r2SCAN+rVV10 run on B2O3 (space group R-3c), +1% biaxial strain in the (0001) plane finished: CBM effective mass = 0.66 m₀
revPBE run on monoclinic As3Ga5PSb (space group Cm) finished: CBM effective mass = 0.04 m₀
PBE run on polar orthorhombic zirconium oxide, +3% biaxial strain in the (100) plane, other dimensions held (remark: doubtful) finished: CBM effective mass = 1.95 m₀
LDA run on MgBe2N2 (space group P-3m1) finished: CBM effective mass = 0.59 m₀
PBE run on cubic calcium selenate (space group F-43m) finished: CBM effective mass = 0.42 m₀
LDA run on RbBiO2 (space group R-3m) finished: CBM effective mass = 0.33 m₀
PBE+D3(BJ) run on monoclinic AuBr4Sc (space group C2/m) (remark: doubtful) finished: CBM effective mass = 0.99 m₀
PBEsol run on orthorhombic Ag2GePbTe4 (space group Ama2), -1.6% biaxial strain in the (001) plane (remark: doubtful: the gap is so narrow that the bands may be inverted) finished: CBM effective mass = 0.30 m₀
PBEsol run on In2O3 (space group Pbca), +2.25% shear strain between [100] and [001] finished: CBM effective mass = 0.15 m₀ [observed: unstrained In2O3 (Ia-3): electron mass = 0.3 m_e (crystalline)]
LDA run on rhombohedral Pb4SSe2Te (space group R3m), -0.5% biaxial strain in the (0001) plane finished: CBM effective mass = 0.12 m₀
r2SCAN run on monoclinic Cd6Mg2S3Se5 (space group Cm), -1% biaxial strain in the (001) plane finished: CBM effective mass = 0.15 m₀
r2SCAN run on trigonal BIn2N3 (space group P3m1) finished: CBM effective mass = 0.10 m₀
PBEsol run on rhombohedral InN4ScY2 (space group R3m), -4.5% biaxial strain in the (0001) plane finished: CBM effective mass = 0.31 m₀
PBE+D3(BJ) run on trigonal Al4SSe2Te (space group P3m1) finished: CBM effective mass = 0.47 m₀
rev-vdW-DF2 run on cubic AgCs2F6Y (space group Fm-3m), on the lattice of Cs2NaYF6 finished: CBM effective mass = 0.46 m₀
LDA run on rhombohedral Ga2O6SrTi (space group R32) finished: CBM effective mass = 1.10 m₀
r2SCAN run on orthorhombic silicon(IV) oxide (space group Cmcm), +1% biaxial strain in the (100) plane finished: CBM effective mass = 0.62 m₀ [observed: SiO2 (amorphous): electron mass = 0.5 m_e (film, tunnelling effective mass, thermally grown thin oxide, Fowler-Nordheim tunnelling)]
GFN1-xTB (tight binding) run on zinc-blende germanium carbide, +2% biaxial strain in the (001) plane finished: CBM effective mass = 0.33 m₀
GLLB-SC run on monoclinic Sb4Se3Te3 (space group Pm), -2% uniaxial strain along [100] finished: CBM effective mass = 0.33 m₀
r2SCAN+D3(BJ)-ATM run on In5GaN6 (space group P31m) finished: CBM effective mass = 0.04 m₀
r2SCAN run on monoclinic iodine(V) oxide (space group P2_1/c), +3% biaxial strain in the (010) plane finished: CBM effective mass = 0.90 m₀
PBE run on orthorhombic MgO3Zn2 (space group Imm2) finished: CBM effective mass = 0.23 m₀
PBEsol run on monoclinic O8Si2SnTi (space group Pm) finished: CBM effective mass = 1.10 m₀
PBE run on beta-cuprous mercuric iodide, -2.4% uniaxial strain along [110] finished: CBM effective mass = 0.17 m₀
PBE+D3(BJ) run on In4Te2SeS (space group P3m1) (remark: doubtful: the gap is so narrow that the bands may be inverted) finished: CBM effective mass = 0.06 m₀
LDA run on hexagonal gallium mononitride (space group P6_3/mmc) finished: CBM effective mass = 0.19 m₀ [observed: GaN (wurtzite, P63mc): electron mass = 0.2 m_e]
LDA run on molybdenum(IV) selenide, 2D form, on the lattice of MoS2 finished: CBM effective mass = 0.53 m₀
PBEsol run on orthorhombic Ca2O6SnTi (space group Pmm2), at 8 GPa (remark: doubtful) finished: CBM effective mass = 1.24 m₀
PBE run on tetragonal O9PbSr2Ti3 (space group P4/mmm), +1% biaxial strain in the (001) plane (remark: doubtful: the result may have an error that comes from the set-up or the analysis) finished: CBM effective mass = 0.64 m₀
PBEsol run on rhombohedral BeMgS4Zn2 (space group R3m), +2.4% uniaxial strain along [1-100] finished: CBM effective mass = 0.22 m₀
PBEsol run on monoclinic Al3Ga2N8Y3 (space group Pm) finished: CBM effective mass = 0.25 m₀
PBEsol run on monoclinic O8Ti3Zr (space group P2/m), -1.5% biaxial strain in the (100) plane (remark: doubtful) finished: CBM effective mass = 0.90 m₀